{"compound": "CaC2-type barium peroxide", "method": "AFQMC", "E_coh per atom [eV atom⁻¹]": 4.564}
{"compound": "orthorhombic AlAs3In2 (110)", "space_group": "C2221, #20", "system": "slab thickness = 11.3 Å", "method": "r2SCAN", "remark": "doubtful: it includes the strain energy of another functional's geometry", "surface energy per unit area [J/m²]": 0.94}
{"compound": "monoclinic CdO7V2Zn", "space_group": "C2, #5", "method": "PBEsol", "electron effective mass m* [m₀]": 1.83}
{"compound": "PtAg3", "space_group": "Pm-3m", "method": "r2SCAN", "electronic density of states near the Fermi level (within about 0.4 eV) [states/eV per atom]": 0.291}
{"compound": "triclinic BrCl2HfI3Zr", "space_group": "P1, #1", "method": "rev-vdW-DF2", "remark": "doubtful", "electronic density of states near the Fermi level (within about 0.4 eV) [states/eV per atom]": 0.559, "mixing enthalpy with respect to C2 HfZrI4Cl2 and C2 HfZrBr4Cl2 [meV per atom]": -0.605}
{"compound": "orthorhombic CoSiV", "space_group": "Pnma, #62", "method": "r2SCAN", "V/N [A^3/atom]": 11.8, "measured": "volume 12.23 Å³/atom (293 K, diffraction)"}
{"compound": "Fe4Co", "space_group": "P-3m1", "system": "(10-10) surface, 8.4 Å film", "method": "MACE-MPA-0 (machine-learned potential)", "surface energy per unit area [J/m²]": 2.12}
{"compound": "cubic AuCTi3", "space_group": "Pm-3m, #221", "system": "O substituting for C (O_C), 1/8 substitution", "method": "r2SCAN", "a-axis length [Å]": 4.157, "average distance from the dopant site to its 6 nearest neighbors [Å]": 2.103, "change in cell volume per atom [%]": -0.451}
{"compound": "hexagonal UB2 (uranium diboride)", "space_group": "P6/mmm, #191", "system": "Nb substituting for U (Nb_U), 1/12 substitution", "method": "r2SCAN", "energy of substitution [eV]": 0.27}
{"compound": "monoclinic CSi3Sn", "space_group": "Cm, #8", "method": "r2SCAN-L", "electronic density of states near the Fermi level (within about 0.4 eV) [states/eV per atom]": 0.260}
{"compound": "CuGaCr4S8", "space_group": "F-43m", "method": "PBEsol+DMFT", "remark": "not the ground state", "maximum dynamically screened moment of a d shell in the paramagnetic state [μB]": 3.096, "maximum instantaneous local moment of a d shell [μB]": 3.307}
{"compound": "TaWNb2Si4P4", "space_group": "I4mm", "method": "PBEsol", "E_f [eV atom⁻¹]": -0.65}
{"compound": "monoclinic BaO8P2Th", "space_group": "C2/c, #15", "system": "Sn substituting for P (Sn_P), 1/8 substitution", "method": "r2SCAN", "net magnetic moment of the simulation cell (spin only) [μB]": 1, "maximum site-projected spin moment [μB]": 0.710}
{"compound": "monoclinic F7HK2Ti", "space_group": "P21/m, #11", "method": "HSE06", "theoretical largest energy gap near the Fermi level [eV]": 7.293, "theoretical E_LUMO − E_HOMO [eV]": 7.293}
{"compound": "gamma-indium monoselenide", "system": "Ni substituting for Se (Ni_Se) (site 2 of 2), 1/14 substitution", "method": "rev-vdW-DF2", "theoretical largest energy gap near the Fermi level [eV]": 0.335, "theoretical E_LUMO − E_HOMO [eV]": 0.335, "measured": "undoped InSe (γ, R3m): band gap 1.25 eV (single crystal, 298 K, PL peak energy, exfoliated multilayer flake about 20 nm thick, photoluminescence)"}
{"compound": "triclinic H4Na2NiO10Se2", "space_group": "P-1, #2", "system": "Te substituting for Se (Te_Se), 1/4 substitution", "method": "PBEsol+DMFT", "maximum dynamically screened moment of a d shell in the paramagnetic state [μB]": 1.881, "maximum instantaneous local moment of a d shell [μB]": 1.913}
{"compound": "Sc4InBiO", "space_group": "P21/m", "system": "Ta substituting for Sc (site 1 of 3), 1 in 16", "method": "r2SCAN", "a-axis length [Å]": 6.110, "cell length b [Å]": 6.098, "c-axis lattice parameter [Å]": 8.235, "mean shortest interatomic distance from the doping site [Å]": 2.486, "change in cell volume per atom [%]": -1.349}
{"compound": "AlB2-type HfB2", "space_group": "P6/mmm", "system": "Ni substituting for Hf, 1 in 8", "method": "r2SCAN+rVV10", "electronic density of states near the Fermi level (within about 0.4 eV) [states/eV per atom]": 0.187}
{"compound": "Cu3Si", "space_group": "Pm-3m", "system": "(111) surface, 10.4 Å film", "method": "OFR2", "electronic density of states near the Fermi level (within about 0.2 eV) [states/eV per atom]": 0.369}
{"compound": "orthorhombic SrI2 (strontium iodide)", "space_group": "Pbca, #61", "system": "(010) slab, slab thickness = 22.7 Å", "method": "r2SCAN+D3(BJ)-ATM", "surface energy per unit area [J/m²]": 0.28}
{"compound": "tetragonal CuGaPd (100)", "space_group": "I4mm, #107", "system": "slab thickness = 6.2 Å", "method": "WC", "surface energy per unit area [J/m²]": 1.64}
{"compound": "trigonal AsGa2InN2", "space_group": "P3m1, #156", "system": "neutral vacant Ga site (Vac_Ga) (next to 4 As), 48-site supercell, all Δμ = 0 relative to the elemental phases", "method": "r2SCAN", "remark": "doubtful", "E_form [eV]": 0.27}
{"compound": "Ba2MgSeO6", "space_group": "Fm-3m", "system": "neutral Mg vacancy, 40-atom cell", "method": "r2SCAN", "average displacement of first-nearest-neighbor atoms away from the defect site [Å]": 0.099, "largest displacement of a host atom [Å]": 0.099}
{"compound": "Pb2SeTe", "space_group": "Pmn21", "system": "(100) surface, 9.1 Å film", "method": "HSE06", "ionization potential [eV]": 4.92}